DFT results

BaMgF4 in Cmc21 was studied in r²SCAN, for its lowest face, where its surface energy γ equals 0.37 J m⁻² and its ionisation energy (IE) for this crystal face equals 8.51 eV. Within r²SCAN, Si_(1−x)Ge_x (x = 35%) doped with 10^20 cm⁻³ Ga and grown at 400 °C is found to have a log10 hole carrier concentration (cm-3) of 20.00, an acceptor binding energy of 0.0288 eV and a supersaturation (μ − μ_sat) of 0.125 eV. ordered Ca₁₃Te₀.₅S₁₃.₅ in I4/mmm, tetragonal was studied in DFT (r2SCAN), where its magnetic moment per atom equals 0.00 μ_B/atom. Within DFT (r2SCAN), kyawthuite (BiSbO₄) is found to have an average volume per atom of 13.1 Å3/atom. Measurements on it find a volume of 12.86 Å³/atom (293 K, diffraction).